Calculated properties

1. Y2Mo2O7 pyrochlore, -1% biaxial strain in the (001) plane: HSE largest spin moment on one atom 1.796 μB
2. cubic Co1 Cu1 Rh1 W1 (No. 216): PBEsol+SOC (remark: doubtful) largest spin moment on one atom 0.376 μB
3. RaMoF6 (R-3m): revM06 largest spin moment on one atom 1.763 μB
4. rhombohedral Ir1 La6 O12 (No. 148), +1% biaxial strain in the (0001) plane: r²SCAN largest spin moment on one atom 1.657 μB, median energy of the optical transitions 6.929 eV, energy relative to the unstrained cell 1.988 meV/atom, mean in-plane stress, positive in tension 2.164 GPa
5. hexagonal Cr1 Cu1 O2 (No. 194), spins parallel: LDA+U largest spin moment on one atom 2.504 μB; vs measured: Cr1 Cu1 O2 (R-3m): ordered moment = 2.8 μB (single crystal, for Cr, 5 K, neutron diffraction)
6. NiTa2O6 (P42/mnm): EV93 largest spin moment on one atom 1.614 μB; vs measured: ordered moment = 1.6 μB (for Ni, 1.5 K, neutron powder diffraction)
7. MgVO3 (Cmcm), -1% biaxial strain in the (010) plane: OFR2 largest spin moment on one atom 0.989 μB, median energy of the optical transitions 6.903 eV
8. Y3Ni2MnAl3 (P-62m), spins parallel: WC largest spin moment on one atom 2.632 μB